- wurtzite InAs: DFT-LDA average volume per atom 27.5 Å³ per atom; vs lab value: InAs (F-43m): volume = 27.79 Å³/atom (diffraction)
- monoclinic NaCu7O4 [C2/m]: DFT (PBE) lattice parameter a 6.337 Å, lattice constant b 6.045 Å, unit-cell parameter c 8.886 Å, ρ_calc 5.206 g/cm³, average nearest-neighbour interatomic distance 1.885 Å, conventional unit cell angle β 94.67 deg
- orthorhombic Ru3Ag [Cmmm]: MACE-MPA-0 (machine-learned potential) arithmetic mean of the Voigt and Reuss shear moduli 106.9 GPa, VRH Young's modulus 278.6 GPa, Hill-averaged Poisson ratio 0.303, aggregate compressional wave velocity V_P 5.683 km/s, isotropic aggregate V_S 3.021 km/s, elastic Debye temperature θ_D 411.5 K
- GaAl2As3 [Imm2]: PET-OMat-S (machine-learned potential) average volume per atom 23.6 Å³ per atom
- Rb2N2O3Se2S [Pm], +1.6% biaxial strain in the (001) plane, other dimensions held: DFT (PBE) (remark: doubtful) harmonic mean of the directional hole effective masses 3.308 m_0
- orthorhombic Zr2RhGa [Pmmm]: WC calculated band-gap energy 0.00 eV
- rhombohedral ReSTe [R3m]: rVV10 compression modulus 46 GPa
- rhombohedral Ba2BiTaO6 [R-3], under biaxial strain of +1.6% in the (0001) plane: r2SCAN meta-GGA (remark: doubtful) harmonic mean of the directional hole effective masses 0.428 m_0
- orthorhombic In2Al3AsSb4 [Imm2]: PBE0 calculated direct band gap 1.580 eV
- tetragonal ordered ZnS0.5Te0.5 [P-4m2]: PET-OMat-S (machine-learned potential) C44 32.63 GPa, Hill-averaged Poisson ratio 0.288, aggregate compressional wave velocity V_P 4.187 km/s, isotropic aggregate V_S 2.286 km/s, elastic Debye temperature θ_D 260.6 K
- TiNbMoSi6 [P2]: DFT (PBEsol) calculated band-gap energy 0.00 eV
- rhombohedral Y2O3 [R-3c], under biaxial strain of -0.75% in the (0001) plane: GLLB-SC harmonic mean of the directional hole effective masses 2.041 m_0